Calculated properties

compound; functional; remark; ratio of the lattice thermal conductivity in HSE06 at 300 K in the best direction to that in the worst; lattice thermal conductivity in HSE06 at 300 K in the worst direction [W/(m K)]; mean lattice thermal conductivity at 300 K by the Boltzmann equation in HSE06 [W/(m K)]; experimental value
delafossite copper(I) ferrite; Boltzmann equation in the hybrid HSE06; without scattering by spins; 2.03; 17.87; 24.00; thermal conductivity 6 W/(m K) (304 K)